HgIn2S4 (Fd-3m): calculated and measured properties

Lattice constant a. In the lab it is 10.812 Å and 10.83 Å (spinel). Calculations give 10.94 Å with r²SCAN, 10.89 Å with r²SCAN+rVV10, 10.96 Å with revTPSS, 10.87 Å with r²SCAN0, 10.77 Å with LDA, 10.87 Å with GGA-PBEsol, 10.89 Å with r²SCAN+D3, 10.79 Å with HSE06+D3, 10.96 Å with vdW-DF3-opt2, 10.88 Å with revPBE+D3, 11.05 Å with GGA-PBE, 10.92 Å with HSE, 11.1 Å with rVV10 and 11.29 Å with BLYP.

Band gap. Measurements give 2.0 eV (spinel), 1.64 eV (300 K, optical transmission) and 1.67 eV (10 K, optical transmission). Calculations give 1.01 eV with r²SCAN+D3, 1.58 eV with evGW0, on the r²SCAN structure, 0.45 eV with GGA-PBEsol, 0.32 eV with GGA-PBE, 1.53 eV with PBEsol with ACBN0's U's, on the r²SCAN structure, 0.98 eV with r²SCAN+rVV10, corrected for spin-orbit coupling, 1.49 eV with GW (G0W0 from r²SCAN), 1.15 eV with LAK, 1.37 eV with LAK, on the r²SCAN structure, 1.53 eV with TASK, on the r²SCAN structure, 1.48 eV with HSE, 1.53 eV with r²SCANh, 0.37 eV with LDA and 0.35 eV with optB86b-vdW.